Relaxed structures from a DFT study of Ti on B's site in BAs (F-43m)

They can include metastable forms and reference structures, such as a clean host or a free molecule. Learned potentials proposed many of the starting structures, and made any amorphous part.

A periodic cell (As64B63Ti, charge +2, atomic moments summing to 0.7 μB), relaxed in r2SCAN with forces of up to 0.17 eV/Å left:
128
Lattice="-9.5689 0 9.5689 0 9.5689 9.5689 -9.5689 9.5689 0" pbc="T T T"
B -2.432 2.428 0.006
B -2.39 0.014 2.388
B -4.782 2.404 2.387
B -0.007 2.426 2.429
B -7.166 4.787 2.386
B -9.554 7.177 2.389
B -7.146 9.564 2.43
As -3.584 3.595 3.582
As -5.977 5.987 3.581
As -8.371 8.369 3.6
As -10.769 10.768 3.598
B -7.145 2.421 4.749
B -4.779 0.012 4.777
B -2.39 2.403 4.78
B -9.555 4.788 4.777
B -4.774 4.799 4.772
B -11.953 7.183 4.779
B -7.168 7.178 4.782
B -9.566 9.573 4.782
B -7.177 11.963 4.786
As -5.966 3.603 5.965
As -8.374 5.996 5.972
As -3.581 5.987 5.974
As -10.759 8.378 5.977
As -5.981 8.378 5.979
As -13.14 10.762 5.966
As -8.372 10.766 5.979
As -10.76 13.156 5.977
B -4.75 2.421 7.143
B -7.15 4.813 7.148
B -0.004 7.139 7.143
B -2.435 9.563 7.141
B -11.967 4.793 7.185
B -2.388 4.786 7.164
B -14.346 7.172 7.184
B -9.568 7.184 7.176
B -4.785 7.178 7.165
B -11.955 9.571 7.174
B -7.176 9.573 7.174
B -9.567 11.962 7.173
B -4.79 11.964 7.173
B -7.176 14.348 7.173
As -8.368 3.698 8.366
As -10.77 5.995 8.37
As -5.973 5.996 8.373
As -13.145 8.37 8.367
As -8.371 8.379 8.369
As -3.602 8.368 8.368
As -15.439 10.774 8.36
As -10.759 10.765 8.368
As -5.981 10.765 8.37
As -13.139 13.165 8.37
As -8.372 13.155 8.37
As -10.767 15.537 8.367
Ti -8.513 1.055 8.513
B -14.352 4.788 9.568
B -9.589 4.809 9.587
B -4.777 4.789 9.553
B -11.961 7.18 9.571
B -7.178 7.183 9.566
B -2.39 7.177 9.552
B -14.33 9.552 9.583
B -9.568 9.569 9.566
B -4.784 9.572 9.564
B -16.701 12.005 9.585
B -11.953 11.96 9.564
B -7.176 11.962 9.563
B -9.566 14.353 9.562
B -7.147 16.71 9.57
As -10.772 3.592 10.771
As -13.157 5.985 10.762
As -8.372 5.994 10.767
As -15.552 8.372 10.765
As -10.764 8.375 10.761
As -5.979 8.378 10.758
As -13.144 10.766 10.764
As -8.37 10.766 10.757
As -3.6 10.767 10.766
As -15.524 13.184 10.789
As -10.758 13.157 10.757
As -5.981 13.157 10.757
As -13.157 15.549 10.766
As -8.37 15.537 10.763
As -10.811 17.893 10.81
As -17.942 10.766 10.912
B -11.962 4.795 11.96
B -7.188 4.792 11.964
B -14.349 7.181 11.956
B -9.574 7.18 11.958
B -4.781 7.183 11.952
B -11.959 9.566 11.957
B -7.177 9.571 11.953
B -14.345 11.95 11.962
B -9.566 11.96 11.952
B -11.952 14.356 11.951
As -8.37 8.369 13.142
As -10.768 10.767 13.141
As -5.969 10.763 13.137
As -13.154 13.166 13.15
As -8.372 13.166 13.138
As -10.763 5.984 13.154
As -13.155 8.375 13.152
As -15.535 10.771 13.175
As -17.939 13.172 13.175
As -10.767 15.549 13.155
As -15.541 15.551 13.151
As -13.157 17.938 13.155
B -9.571 4.788 14.35
B -11.959 7.181 14.345
B -7.185 7.171 14.342
B -14.352 9.567 14.349
B -9.585 9.552 14.328
B -11.966 11.952 14.342
B -14.352 14.353 14.35
As -8.362 10.774 15.437
As -10.768 8.371 15.549
As -13.178 10.772 15.532
As -15.55 13.158 15.546
As -10.792 13.184 15.523
As -17.937 15.531 15.533
As -13.155 15.553 15.538
As -15.525 17.915 15.522
B -9.589 12.004 16.7
B -16.703 19.12 16.7
As -10.919 10.768 17.937
As -13.178 13.172 17.936
As -15.537 15.531 17.935
As -17.949 17.801 17.945

A periodic cell (As27B26Ti, atomic moments summing to 0.7 μB), relaxed in r2SCAN with forces of up to 0.12 eV/Å left:
54
Lattice="-7.1767 0 7.1767 0 7.1767 7.1767 -7.1767 7.1767 0" pbc="T T T"
B -4.751 2.411 2.401
B -7.152 4.795 2.418
B -9.548 7.18 2.419
As -3.552 3.609 3.585
As -5.95 6.009 3.575
As -8.324 8.381 3.573
B -7.141 2.43 4.793
B -9.535 4.798 4.8
B -4.784 4.79 4.767
B -11.905 7.192 4.794
B -7.143 7.19 4.793
B -9.543 9.556 4.765
As -5.94 3.598 5.991
As -8.338 5.996 5.984
As -3.675 5.977 5.995
As -10.732 8.391 5.987
As -5.947 8.384 5.986
As -8.346 10.675 5.984
Ti -1.115 6.046 6.059
B -9.537 2.423 7.179
B -11.915 4.804 7.18
B -7.141 4.802 7.184
B -9.533 7.193 7.183
B -4.765 7.208 7.215
B -11.93 9.576 7.202
B -7.127 9.573 7.21
B -9.604 11.923 7.215
As -13.154 8.35 8.331
As -8.326 3.591 8.372
As -10.739 6.006 8.374
As -5.946 5.994 8.378
As -8.339 8.386 8.377
As -3.542 8.392 8.38
As -10.752 10.752 8.402
As -5.944 10.796 8.377
As -8.325 13.191 8.449
B -9.544 4.789 9.539
B -11.934 7.215 9.567
B -7.116 7.213 9.561
B -14.29 9.57 9.562
B -9.524 9.578 9.594
B -11.928 11.983 9.589
As -8.322 5.987 10.644
As -10.743 8.383 10.765
As -5.938 8.395 10.783
As -13.116 10.751 10.757
As -8.332 10.78 10.78
As -10.734 13.175 10.782
B -9.535 7.231 11.928
B -14.266 11.965 11.902
B -11.918 9.583 11.984
As -8.273 8.475 13.22
As -10.729 10.785 13.174
As -13.049 13.236 13.222

A periodic cell (As27B26Ti, charge +2, net moment 1 μB), relaxed in HSE06 with forces of up to 0.21 eV/Å left:
54
Lattice="-7.1767 0 7.1767 0 7.1767 7.1767 -7.1767 7.1767 0" pbc="T T T"
B -2.422 2.411 0.014
B -4.769 4.753 0.018
B -2.4 0.015 2.397
B -4.769 2.409 2.377
B -7.168 4.777 2.402
B -2.39 4.786 2.404
B -4.766 7.159 2.435
B -7.194 9.589 2.434
As -3.589 3.591 3.584
As -5.994 5.979 3.6
As -8.377 8.363 3.599
B -2.383 2.406 4.77
B -9.581 4.777 4.814
B -4.772 4.796 4.773
B -7.185 7.171 4.8
B -2.427 7.166 4.777
B -4.792 9.562 4.798
B -7.19 11.925 4.777
As -5.991 3.685 5.985
As -8.38 5.978 5.987
As -3.605 5.985 5.98
As -10.674 8.366 5.986
As -5.989 8.367 5.983
As -8.374 10.749 5.982
Ti -6.116 1.07 6.128
B -2.389 4.791 7.147
B -7.208 4.793 7.212
B -9.565 7.147 7.212
B -4.798 7.174 7.182
B -11.921 9.609 7.19
B -7.184 9.555 7.183
As -8.384 3.577 8.384
As -10.778 5.968 8.386
As -5.989 5.981 8.372
As -8.379 8.365 8.372
As -3.599 8.365 8.365
As -10.746 10.786 8.414
As -5.995 10.754 8.369
As -8.422 13.104 8.441
As -13.16 8.369 8.532
B -4.813 4.784 9.578
B -7.203 7.154 9.563
B -9.574 9.543 9.578
As -5.986 8.373 10.665
As -8.379 5.976 10.782
As -10.773 8.369 10.78
As -13.162 10.758 10.781
As -8.408 10.778 10.755
As -10.757 13.127 10.756
B -4.757 7.161 11.917
B -7.204 9.602 11.913
As -8.502 8.359 13.174
As -10.781 10.752 13.168
As -13.178 13.02 13.182

A periodic cell (As27B26Ti, charge +1, net moment 2 μB), relaxed in HSE06 with forces of up to 0.14 eV/Å left:
54
Lattice="-7.1767 0 7.1767 0 7.1767 7.1767 -7.1767 7.1767 0" pbc="T T T"
B -2.401 4.773 2.405
B -4.77 7.173 2.432
B -7.184 9.581 2.434
As -3.604 3.574 3.586
As -5.996 5.981 3.589
As -8.377 8.358 3.591
B -2.391 2.387 4.772
B -9.584 4.774 4.816
B -4.788 4.79 4.772
B -7.187 7.168 4.8
B -2.436 7.163 4.782
B -4.794 9.56 4.8
B -7.193 11.916 4.785
As -5.986 3.671 5.997
As -8.382 5.974 5.992
As -3.611 5.974 5.979
As -10.682 8.369 6.004
As -5.992 8.363 5.986
As -8.386 10.741 5.981
Ti -6.111 1.071 6.131
B -7.208 4.782 7.216
B -2.388 4.792 7.155
B -9.571 7.146 7.219
B -4.804 7.165 7.188
B -11.902 9.625 7.211
B -7.191 9.55 7.188
B -2.426 9.569 7.19
B -4.783 11.925 7.19
As -8.388 3.562 8.385
As -10.79 5.963 8.386
As -5.995 5.971 8.382
As -8.386 8.361 8.382
As -3.605 8.361 8.371
As -5.995 10.749 8.373
As -10.741 10.794 8.413
As -8.398 13.134 8.395
As -13.152 8.378 8.505
B -7.213 7.144 9.569
B -2.396 7.178 9.567
B -9.572 9.554 9.591
B -4.79 9.563 9.561
B -11.981 11.961 9.593
B -7.179 11.961 9.566
As -6.006 8.359 10.68
As -8.391 5.963 10.787
As -10.771 8.365 10.784
As -13.169 10.758 10.785
As -8.394 10.786 10.763
As -10.754 13.139 10.767
B -7.235 9.578 11.922
B -11.961 14.303 11.933
As -8.504 8.332 13.191
As -10.781 10.748 13.174
As -13.204 13.02 13.197

A periodic cell (As27B26Ti, charge +1), relaxed in HSE06 with forces of up to 0.14 eV/Å left:
54
Lattice="-7.1767 0 7.1767 0 7.1767 7.1767 -7.1767 7.1767 0" pbc="T T T"
B -4.774 2.404 2.374
B -2.397 4.779 2.405
B -4.787 7.157 2.432
B -7.193 9.566 2.43
As -3.594 3.583 3.591
As -6.006 5.967 3.596
As -8.387 8.349 3.595
B -2.373 2.404 4.776
B -4.775 4.802 4.778
B -7.19 7.165 4.804
B -2.426 7.166 4.79
B -4.798 9.557 4.804
B -7.186 11.931 4.793
As -5.99 3.685 5.983
As -8.388 5.968 5.989
As -3.594 5.974 5.997
As -10.669 8.367 5.984
As -5.995 8.361 5.989
As -8.382 10.762 5.997
Ti -6.076 1.105 6.103
B -7.208 4.787 7.216
B -9.567 7.146 7.218
B -4.799 7.168 7.188
B -11.929 9.593 7.197
B -7.188 9.556 7.189
B -2.422 9.571 7.191
B -4.785 11.932 7.193
B -9.572 11.961 7.199
As -8.387 3.566 8.386
As -10.787 5.965 8.388
As -5.991 5.972 8.379
As -3.594 8.349 8.378
As -8.385 8.364 8.379
As -10.758 10.776 8.405
As -6.008 10.761 8.382
As -8.368 13.16 8.395
As -13.207 8.318 8.488
B -4.817 4.77 9.588
B -7.207 7.149 9.566
B -9.586 9.539 9.585
B -7.204 11.952 9.586
B -9.579 14.332 9.583
As -5.995 8.366 10.661
As -8.385 5.969 10.787
As -10.784 8.356 10.782
As -13.177 10.747 10.783
As -8.407 10.772 10.756
As -10.765 13.13 10.758
B -4.774 7.15 11.923
B -7.218 9.583 11.913
B -9.591 11.945 11.992
As -8.475 8.34 13.192
As -10.786 10.748 13.179
As -13.195 13.056 13.203

A periodic cell (As27B26Ti, net moment 1 μB), relaxed in HSE06 with forces of up to 0.21 eV/Å left:
54
Lattice="-7.1767 0 7.1767 0 7.1767 7.1767 -7.1767 7.1767 0" pbc="T T T"
Ti -1.071 1.047 1.096
B -2.409 4.774 2.382
B -4.762 7.154 2.397
As -3.594 3.562 3.563
As -5.976 5.946 3.555
As -8.371 8.355 3.667
B -4.789 4.754 4.779
B -7.156 7.127 4.781
B -2.388 7.139 4.75
B -4.761 9.524 4.779
B -9.588 9.558 4.796
As -5.976 3.538 5.962
As -8.37 5.947 5.962
As -3.572 5.944 5.957
As -10.77 8.326 5.96
As -5.975 8.339 5.959
As -8.352 10.742 5.958
B -7.152 4.766 7.15
B -4.799 7.119 7.146
B -9.564 7.144 7.166
B -11.933 9.545 7.168
B -7.173 9.532 7.164
B -9.577 11.902 7.165
As -10.779 5.951 8.339
As -5.978 10.748 8.334
As -8.365 13.025 8.348
As -8.347 3.65 8.369
As -5.97 5.939 8.359
As -13.063 8.342 8.36
As -8.365 8.335 8.354
As -3.686 8.323 8.356
As -10.754 10.725 8.354
B -7.168 7.142 9.555
B -9.558 9.529 9.56
B -14.3 9.609 9.606
B -4.806 9.555 9.557
B -11.943 11.924 9.556
B -7.179 11.906 9.57
B -9.631 14.28 9.588
As -8.361 5.938 10.744
As -5.963 8.33 10.748
As -8.356 10.716 10.749
As -10.747 8.329 10.75
As -13.126 10.761 10.792
As -10.778 13.111 10.789
B -7.167 9.531 11.927
B -14.321 11.946 11.959
B -9.55 11.911 11.952
B -11.971 14.291 11.964
As -8.314 8.282 13.037
As -10.772 10.748 13.148
As -13.221 13.188 13.189
B -9.577 9.534 14.266
B -11.978 11.951 14.298

A periodic cell (As27B26Ti, charge -1, net moment 2 μB), relaxed in HSE06:
54
Lattice="-7.1767 0 7.1767 0 7.1767 7.1767 -7.1767 7.1767 0" pbc="T T T"
B -4.775 2.406 2.408
B -7.18 4.79 2.426
B -9.57 7.175 2.427
As -3.573 3.606 3.593
As -5.97 6.003 3.581
As -8.352 8.384 3.58
B -7.168 2.425 4.811
B -9.557 4.798 4.807
B -4.801 4.79 4.784
B -11.927 7.188 4.809
B -7.165 7.19 4.799
B -9.565 9.556 4.783
As -5.96 3.596 5.995
As -8.358 5.996 5.992
As -3.686 5.995 5.992
As -10.757 8.395 5.995
As -5.966 8.388 5.992
As -8.361 10.669 5.992
Ti -1.132 6.048 6.059
B -9.562 2.421 7.176
B -11.934 4.798 7.178
B -7.162 4.799 7.193
B -9.555 7.193 7.194
B -4.789 7.208 7.215
B -11.951 9.58 7.219
B -7.144 9.566 7.213
B -9.613 11.916 7.224
As -13.188 8.343 8.317
As -8.353 3.59 8.379
As -10.764 6.002 8.38
As -5.966 5.995 8.388
As -8.356 8.388 8.388
As -3.562 8.388 8.383
As -10.773 10.759 8.404
As -5.968 10.797 8.382
As -8.345 13.19 8.454
B -9.565 4.79 9.554
B -11.963 7.219 9.569
B -7.141 7.211 9.576
B -14.312 9.566 9.567
B -9.547 9.583 9.599
B -11.949 11.982 9.6
As -8.354 6 10.667
As -10.769 8.384 10.759
As -5.962 8.392 10.798
As -13.151 10.76 10.758
As -8.35 10.777 10.79
As -10.756 13.181 10.791
B -9.584 7.234 11.932
B -14.284 11.953 11.937
B -11.945 9.588 11.982
As -8.306 8.462 13.221
As -10.752 10.782 13.177
As -13.066 13.224 13.214

A periodic cell (As27B26Ti, charge -2, net moment 1 μB), relaxed in HSE06 with forces of up to 0.16 eV/Å left:
54
Lattice="-7.1767 0 7.1767 0 7.1767 7.1767 -7.1767 7.1767 0" pbc="T T T"
B -4.765 2.409 2.399
B -7.186 4.798 2.411
B -9.558 7.158 2.411
As -3.564 3.611 3.586
As -5.966 5.998 3.575
As -8.352 8.381 3.572
B -7.167 2.417 4.811
B -9.553 4.795 4.802
B -4.792 4.793 4.785
B -11.926 7.183 4.808
B -7.16 7.189 4.794
B -9.558 9.559 4.784
As -5.95 3.589 5.989
As -8.352 5.994 5.989
As -3.678 5.958 6.018
Ti -1.15 6.02 6.004
As -10.757 8.399 5.99
As -5.96 8.385 5.994
As -8.395 10.676 6.018
B -9.546 2.412 7.161
B -11.935 4.811 7.166
B -7.153 4.794 7.191
B -9.549 7.196 7.19
B -4.779 7.194 7.208
B -11.955 9.569 7.228
B -7.15 9.572 7.203
B -9.638 11.893 7.236
As -13.196 8.324 8.317
As -8.353 3.583 8.375
As -10.763 6.001 8.377
As -5.955 5.995 8.387
As -8.346 8.393 8.386
As -3.551 8.382 8.37
As -10.782 10.743 8.42
As -5.966 10.803 8.37
As -8.34 13.185 8.4
B -9.554 4.796 9.542
B -11.952 7.219 9.577
B -7.128 7.215 9.561
B -14.307 9.568 9.57
B -9.546 9.571 9.613
B -11.955 11.972 9.614
As -8.334 6.009 10.623
As -10.747 8.359 10.786
As -5.953 8.396 10.791
As -13.167 10.768 10.781
As -8.34 10.774 10.787
As -10.753 13.181 10.787
B -7.106 4.845 11.919
B -9.517 7.21 11.926
B -11.939 9.584 11.984
As -8.261 8.45 13.243
As -10.75 10.78 13.18
As -13.07 13.256 13.23

A periodic cell (As27B26Ti, charge -3), relaxed in HSE06 with forces of up to 0.17 eV/Å left:
54
Lattice="-7.1767 0 7.1767 0 7.1767 7.1767 -7.1767 7.1767 0" pbc="T T T"
B -4.767 2.412 2.405
B -7.189 4.802 2.421
B -9.554 7.162 2.419
As -3.562 3.617 3.595
As -5.967 6 3.581
As -8.355 8.386 3.58
B -7.176 2.42 4.811
B -9.558 4.796 4.805
B -4.789 4.8 4.796
B -11.93 7.182 4.81
B -7.163 7.192 4.802
B -9.555 9.567 4.797
As -5.955 3.591 5.989
As -8.359 5.995 5.995
As -3.666 5.968 6.012
Ti -1.165 6.003 5.989
As -10.761 8.401 5.99
As -5.963 8.391 6.005
As -8.397 10.687 6.022
B -9.546 2.413 7.166
B -11.941 4.815 7.169
B -7.155 4.796 7.195
B -9.555 7.2 7.196
B -4.778 7.19 7.212
B -11.973 9.558 7.228
B -7.162 9.578 7.211
B -9.628 11.902 7.279
As -13.22 8.304 8.305
As -8.356 3.583 8.381
As -10.77 6.001 8.383
As -5.957 5.999 8.393
As -8.353 8.398 8.393
As -3.551 8.383 8.378
As -10.797 10.74 8.4
As -5.97 10.807 8.378
As -8.369 13.155 8.422
B -9.553 4.803 9.549
B -11.964 7.226 9.576
B -7.139 7.215 9.565
B -14.305 9.565 9.572
B -9.562 9.579 9.611
B -11.956 11.968 9.613
As -8.339 6.017 10.642
As -10.754 8.362 10.785
As -5.957 8.397 10.79
As -13.172 10.777 10.785
As -8.344 10.774 10.787
As -10.758 13.186 10.786
B -7.078 4.861 11.913
B -9.516 7.256 11.924
B -11.947 9.586 11.988
As -8.297 8.449 13.206
As -10.756 10.779 13.188
As -13.075 13.245 13.21

A periodic cell (As27B26Ti, charge -1), relaxed in HSE06 with forces of up to 0.25 eV/Å left:
54
Lattice="-7.1767 0 7.1767 0 7.1767 7.1767 -7.1767 7.1767 0" pbc="T T T"
B -4.772 2.411 2.403
B -7.188 4.799 2.415
B -9.566 7.164 2.415
As -3.569 3.614 3.588
As -5.974 6.009 3.572
As -8.349 8.378 3.571
B -7.168 2.423 4.811
B -9.558 4.798 4.808
B -4.8 4.799 4.776
B -11.931 7.188 4.811
B -7.164 7.191 4.796
B -9.559 9.559 4.775
B -4.766 9.585 4.82
As -5.954 3.597 5.991
As -8.356 5.998 5.99
As -3.685 5.958 6.026
Ti -1.156 6.027 6.018
As -10.756 8.399 5.991
As -5.969 8.385 5.997
As -8.393 10.681 6.018
B -9.549 2.416 7.177
B -11.941 4.815 7.18
B -7.157 4.8 7.191
B -9.552 7.198 7.191
B -4.783 7.198 7.218
B -11.956 9.573 7.218
B -7.155 9.578 7.214
B -9.651 11.895 7.24
As -13.19 8.333 8.31
As -8.351 3.59 8.377
As -10.763 6.006 8.379
As -5.96 5.995 8.39
As -8.355 8.392 8.39
As -3.557 8.388 8.379
As -10.788 10.736 8.422
As -5.968 10.805 8.379
As -8.364 13.172 8.406
B -9.559 4.798 9.538
B -11.955 7.222 9.573
B -7.134 7.215 9.564
B -14.311 9.567 9.565
B -9.55 9.573 9.616
B -11.957 11.974 9.613
As -8.341 6.002 10.629
As -10.761 8.373 10.787
As -5.956 8.399 10.793
As -13.157 10.757 10.779
As -8.35 10.778 10.792
As -10.759 13.179 10.792
B -7.129 4.831 11.907
B -9.52 7.211 11.921
As -10.752 10.786 13.185
As -8.262 8.456 13.261
As -13.081 13.269 13.259

A periodic cell (As27B26Ti, charge -2, net moment 3 μB), relaxed in HSE06:
54
Lattice="-7.1767 0 7.1767 0 7.1767 7.1767 -7.1767 7.1767 0" pbc="T T T"
B -4.771 2.408 2.408
B -7.18 4.793 2.431
B -9.564 7.175 2.433
As -3.566 3.611 3.598
As -5.967 6.003 3.582
As -8.352 8.387 3.582
B -7.172 2.43 4.806
B -9.557 4.798 4.807
B -4.791 4.796 4.791
B -11.926 7.184 4.807
B -7.163 7.191 4.802
B -9.558 9.563 4.791
As -5.959 3.595 5.991
As -8.358 5.996 5.995
As -3.664 5.998 5.986
Ti -1.148 6.032 6.036
As -10.758 8.395 5.992
As -5.965 8.389 5.997
As -8.355 10.687 5.986
B -9.557 2.423 7.177
B -11.933 4.801 7.178
B -7.159 4.798 7.195
B -9.556 7.195 7.195
B -4.782 7.202 7.213
B -11.966 9.564 7.22
B -7.151 9.572 7.213
B -9.609 11.921 7.28
As -13.212 8.313 8.295
As -8.352 3.589 8.383
As -10.764 6.002 8.384
As -5.964 5.998 8.39
As -8.356 8.39 8.391
As -3.555 8.386 8.385
As -10.789 10.744 8.389
As -5.969 10.802 8.385
As -8.383 13.15 8.469
B -9.555 4.798 9.562
B -11.971 7.225 9.565
B -7.145 7.209 9.579
B -14.305 9.558 9.562
B -9.556 9.585 9.595
B -11.946 11.976 9.596
As -8.35 6.004 10.691
As -10.772 8.382 10.756
As -5.961 8.394 10.795
As -13.149 10.76 10.755
As -8.348 10.777 10.785
As -10.755 13.184 10.787
B -9.578 7.288 11.938
B -14.245 11.951 11.941
B -11.945 9.587 11.981
As -8.332 8.471 13.183
As -10.753 10.781 13.182
As -13.065 13.207 13.19

A periodic cell (As27B26Ti, charge +2, net moment 1 μB), relaxed in DD-RSH-CAM with forces of up to 0.24 eV/Å left:
54
Lattice="-7.1767 0 7.1767 0 7.1767 7.1767 -7.1767 7.1767 0" pbc="T T T"
B -2.421 2.409 0.014
B -4.77 4.754 0.018
B -2.397 0.014 2.394
B -4.769 2.408 2.377
B -7.169 4.779 2.399
B -2.39 4.786 2.405
B -4.766 7.158 2.435
B -7.194 9.589 2.434
As -3.59 3.59 3.584
As -5.995 5.978 3.6
As -8.377 8.362 3.599
B -2.384 2.405 4.771
B -9.582 4.777 4.814
B -4.773 4.795 4.773
B -7.185 7.171 4.8
B -2.427 7.167 4.777
B -4.792 9.563 4.798
B -7.189 11.925 4.778
As -5.994 3.685 5.986
As -8.38 5.978 5.987
As -3.605 5.985 5.98
As -10.674 8.364 5.987
As -5.989 8.367 5.982
As -8.374 10.748 5.982
Ti -6.109 1.077 6.121
B -2.385 4.795 7.146
B -7.209 4.793 7.214
B -9.565 7.146 7.214
B -4.799 7.174 7.182
B -11.92 9.61 7.191
B -7.184 9.555 7.183
As -8.385 3.576 8.385
As -10.779 5.967 8.387
As -5.989 5.981 8.371
As -8.379 8.365 8.371
As -3.6 8.364 8.365
As -10.744 10.788 8.415
As -5.996 10.753 8.369
As -8.414 13.112 8.435
As -13.163 8.365 8.531
B -4.813 4.784 9.578
B -7.204 7.153 9.563
B -9.573 9.543 9.578
As -5.988 8.372 10.665
As -8.379 5.976 10.784
As -10.773 8.369 10.781
As -13.162 10.757 10.781
As -8.408 10.78 10.754
As -10.756 13.127 10.756
B -4.758 7.159 11.917
B -7.207 9.601 11.912
As -8.499 8.354 13.179
As -10.781 10.752 13.17
As -13.183 13.023 13.187

A periodic cell (As27B26Ti, charge +1, net moment 2 μB), relaxed in DD-RSH-CAM with forces of up to 0.16 eV/Å left:
54
Lattice="-7.1767 0 7.1767 0 7.1767 7.1767 -7.1767 7.1767 0" pbc="T T T"
B -2.401 4.773 2.405
B -4.77 7.172 2.433
B -7.184 9.581 2.434
As -3.604 3.573 3.586
As -5.997 5.98 3.588
As -8.377 8.357 3.59
B -2.391 2.387 4.771
B -9.584 4.774 4.816
B -4.788 4.789 4.772
B -7.188 7.168 4.8
B -2.436 7.162 4.784
B -4.794 9.56 4.8
B -7.194 11.916 4.787
As -5.987 3.673 5.997
As -8.382 5.974 5.992
As -3.612 5.973 5.98
As -10.681 8.368 6.003
As -5.992 8.363 5.986
As -8.387 10.741 5.981
Ti -6.105 1.077 6.125
B -7.209 4.782 7.217
B -2.386 4.794 7.156
B -9.571 7.145 7.22
B -4.804 7.165 7.188
B -11.902 9.626 7.212
B -7.191 9.55 7.188
B -2.426 9.568 7.189
B -4.784 11.925 7.189
As -8.389 3.561 8.385
As -10.791 5.963 8.387
As -5.995 5.971 8.381
As -8.386 8.361 8.382
As -3.604 8.36 8.371
As -5.996 10.75 8.373
As -10.74 10.795 8.413
As -8.39 13.143 8.385
As -13.155 8.376 8.506
B -7.214 7.144 9.57
B -2.393 7.176 9.565
B -9.572 9.554 9.592
B -4.791 9.562 9.561
B -11.981 11.961 9.593
B -7.181 11.964 9.563
As -6.006 8.359 10.681
As -8.391 5.962 10.789
As -10.771 8.364 10.784
As -13.169 10.758 10.786
As -8.393 10.788 10.761
As -10.752 13.139 10.766
B -7.238 9.578 11.923
B -11.96 14.3 11.934
As -8.502 8.325 13.197
As -10.781 10.748 13.175
As -13.211 13.022 13.203

A periodic cell (As27B26Ti, charge +1), relaxed in DD-RSH-CAM:
54
Lattice="-7.1767 0 7.1767 0 7.1767 7.1767 -7.1767 7.1767 0" pbc="T T T"
B -4.774 2.403 2.374
B -2.397 4.779 2.406
B -4.789 7.157 2.43
B -7.194 9.563 2.429
As -3.594 3.583 3.591
As -6.005 5.966 3.597
As -8.387 8.35 3.595
B -2.373 2.404 4.775
B -4.775 4.802 4.777
B -7.19 7.165 4.805
B -2.425 7.167 4.791
B -4.798 9.557 4.804
B -7.186 11.932 4.793
As -5.992 3.689 5.98
As -8.387 5.969 5.99
As -3.595 5.975 5.996
As -10.666 8.365 5.981
As -5.995 8.361 5.989
As -8.381 10.76 5.996
Ti -6.065 1.117 6.095
B -7.209 4.787 7.218
B -9.568 7.145 7.22
B -4.799 7.168 7.189
B -11.929 9.592 7.194
B -7.188 9.556 7.189
B -2.42 9.569 7.19
B -4.787 11.934 7.193
B -9.57 11.962 7.196
As -8.388 3.565 8.387
As -10.788 5.964 8.388
As -5.992 5.972 8.379
As -3.594 8.35 8.378
As -8.385 8.363 8.379
As -10.756 10.778 8.405
As -6.008 10.76 8.381
As -8.363 13.166 8.392
As -13.217 8.308 8.482
B -4.818 4.769 9.587
B -7.207 7.149 9.568
B -9.587 9.539 9.585
B -7.204 11.952 9.587
B -9.58 14.332 9.585
As -5.994 8.366 10.663
As -8.385 5.969 10.788
As -10.785 8.356 10.781
As -13.177 10.746 10.783
As -8.408 10.773 10.756
As -10.764 13.129 10.757
B -7.22 9.584 11.914
B -11.948 14.326 11.923
B -9.591 11.945 11.994
As -8.469 8.333 13.198
As -10.787 10.746 13.18
As -13.202 13.062 13.208

A periodic cell (As27B26Ti, net moment 1 μB), relaxed in DD-RSH-CAM with forces of up to 0.21 eV/Å left:
54
Lattice="-7.1767 0 7.1767 0 7.1767 7.1767 -7.1767 7.1767 0" pbc="T T T"
Ti -1.074 1.05 1.1
B -2.409 4.774 2.381
B -4.763 7.154 2.397
As -3.594 3.562 3.562
As -5.976 5.946 3.555
As -8.37 8.355 3.668
B -4.789 4.754 4.779
B -7.155 7.127 4.782
B -4.76 9.524 4.779
B -9.588 9.558 4.795
As -5.976 3.537 5.962
As -8.37 5.947 5.961
As -3.571 5.944 5.957
As -10.77 8.326 5.959
As -5.975 8.339 5.959
As -8.352 10.742 5.957
B -7.152 4.766 7.149
B -4.798 7.119 7.146
B -9.564 7.144 7.166
B -11.932 9.545 7.168
B -7.174 9.532 7.164
B -9.576 11.902 7.165
As -10.78 5.951 8.337
As -5.978 10.749 8.333
As -8.36 13.025 8.342
As -8.348 3.649 8.368
As -5.97 5.939 8.359
As -13.063 8.338 8.354
As -8.365 8.335 8.354
As -3.684 8.324 8.354
As -10.754 10.725 8.353
B -7.168 7.142 9.556
B -9.558 9.529 9.56
B -14.298 9.608 9.606
B -4.806 9.555 9.557
B -11.943 11.924 9.556
B -7.179 11.906 9.571
B -9.629 14.278 9.588
As -8.361 5.938 10.744
As -5.963 8.33 10.748
As -8.356 10.716 10.75
As -10.746 8.328 10.751
As -13.127 10.763 10.794
As -10.78 13.112 10.791
B -9.564 7.139 11.927
B -7.168 9.53 11.928
B -14.32 11.948 11.962
B -9.551 11.91 11.953
B -11.974 14.291 11.966
As -8.306 8.273 13.038
As -10.774 10.75 13.15
As -13.229 13.197 13.196
B -9.574 9.533 14.262
B -11.981 11.954 14.297
